Simulation summary

51R-SiC, +1.5% uniaxial strain along [0001]; PBEsol; V/N: 10.5 A^3/atom; vs measured: unstrained SiC (51-layer polytype, R3m): volume = 10.34 Å³/atom (diffraction)
alpha-Si3N4 (P31c), +1.5% biaxial strain in the (0001) plane; GFN1-xTB (tight binding); V/N: 11.7 A^3/atom; vs measured: unstrained Si3N4 (P31c): volume = 10.49 Å³/atom (diffraction)
trigonal Ga7InTe3Se5 (P3m1); PET-MAD-S 1.6+D3(BJ) (machine-learned potential); V/N: 27.2 A^3/atom
rhombohedral Zn2STe (R3m), +0.75% uniaxial strain along [0001]; MACE-MPA-0 (machine-learned potential); V/N: 24.8 A^3/atom
trigonal Te (P3121), +0.5% biaxial strain in the (0001) plane; PET-MAD-S 1.6 (machine-learned potential); V/N: 36.7 A^3/atom; vs measured: unstrained Te (P3121): volume = 33.99 Å³/atom (diffraction)
Na3As-type Rb3As, +2% biaxial strain in the (0001) plane; MACE-MPA-0 (machine-learned potential); V/N: 45.2 A^3/atom
trigonal Al2GaN3 (P3m1); SevenNet-0 (machine-learned potential); V/N: 11.0 A^3/atom
tetragonal Th2SbN2 (I4/mmm), -2% biaxial strain in the (001) plane; PBEsol; V/N: 21.4 A^3/atom; vs measured: unstrained Th2SbN2 (I4/mmm): volume = 22.25 Å³/atom (diffraction)
rutile-type ZrO2; SevenNet-0 (machine-learned potential); V/N: 13.3 A^3/atom; vs measured: ZrO2 (P21/c): volume = 11.74 Å³/atom (diffraction)
HfSnS2Se2 (Pm), at 3 GPa; rev-vdW-DF2; V/N: 22.9 A^3/atom
orthorhombic V2NaO5 (Pmmn); SevenNet-l3i5 (machine-learned potential); V/N: 13.4 A^3/atom; vs measured: volume = 12.25 Å³/atom (295 K, diffraction)
CdHgZnS3 (P3m1); PBEsol; V/N: 23.0 A^3/atom
cubic BiCoZr (F-43m); SevenNet-0 (machine-learned potential); V/N: 20.4 A^3/atom
CaF2-type CoSi2, -1.5% biaxial strain in the (001) plane; PBEsol; V/N: 12.4 A^3/atom; vs measured: unstrained CoSi2 (Fm-3m): volume = 12.87 Å³/atom (diffraction)
monoclinic Fe2GeSi (P21), at 3 GPa; MACE-MPA-0 (machine-learned potential); V/N: 11.5 A^3/atom
hexagonal GaP (P-6m2); PBE+SOC; V/N: 18.1 A^3/atom; vs measured: GaP (F-43m): volume = 20.24 Å³/atom (diffraction)